Simulation summary

Calculations on WMoO₅ (space group I4mm, no. 107) with optB88-vdW yield a V/N of 18 Å^3/atom.
Calculations on Cd₂SO (space group P4/mmm, no. 123) (under biaxial strain of -1% in the (110) plane) with PBE yield a V/N of 17 Å^3/atom.
With Stillinger-Weber (force field), we obtain for Hg₄S₂SeTe (space group P3m1, no. 156) (P3m1-ordered, unlike-pair fraction 10%) a V/N of 28 Å^3/atom.
With PET-OMat-S+D3(BJ) (machine-learned potential), we obtain for osmium sesquisilicide (Os₂Si₃) (space group P-4c2, no. 116) a V/N of 14 Å^3/atom. When Os2Si3 (P-4c2) is measured, the volume is 13.75 Å³/atom (diffraction).
With WC, we obtain for HfZrSi₂O₈ (space group I-4m2, no. 119) (at 5 gigapascals) a V/N of 11 Å^3/atom.
Calculations on Al4P2AsSb (space group Pmm2) (-3% biaxial strain in the (010) plane) with PBEsol yield a V/N of 22 Å^3/atom.
With PBEsol, we obtain for GeSi₃C₃Sn (space group P3m1, no. 156) (under biaxial strain of +3% in the (0001) plane) a V/N of 15 Å^3/atom.
With Stillinger-Weber (force field), we obtain for CdZn₅S₆ (space group Cm, no. 8) (under biaxial strain of +2.4% in the (100) plane) a V/N of 21 Å^3/atom.
Calculations on Mn2NiAuSb2 (space group R3m) (at 8 GPa) with PET-OMat-S (machine-learned potential) yield a V/N of 18 Å^3/atom.
With MACE-MPA-0 (machine-learned potential), we obtain for ordered GaSb₀.₅As₀.₅ (space group P3m1, no. 156) a V/N of 27 Å^3/atom.
Calculations on VTi₃Si₂Ge₂ (space group Pm, no. 6) (under biaxial strain of -1.2% in the (010) plane) with SevenNet-0 (machine-learned potential) yield a V/N of 15 Å^3/atom.
With PBE, we obtain for silicon(IV) selenide (SiSe₂) (space group I-42d, no. 122) a V/N of 27 Å^3/atom. Experiment gives SiSe2 (Ibam) a volume of 28.28 Å³/atom (diffraction).
Calculations on Sc₂InGaO₆ (space group Cm, no. 8) ([010] axis strained uniaxially by -1.5%) with PBE yield a V/N of 12 Å^3/atom.
Calculations on Co₂PdGe (space group Fm-3m, no. 225) with r²SCAN (remark: doubtful) yield a V/N of 13 Å^3/atom.
With rev-vdW-DF2, we obtain for L12 LiAl₃ a V/N of 16 Å^3/atom.
Calculations on PtNiSi₂ (space group Pmn2₁, no. 31) with PBEsol yield a V/N of 13 Å^3/atom.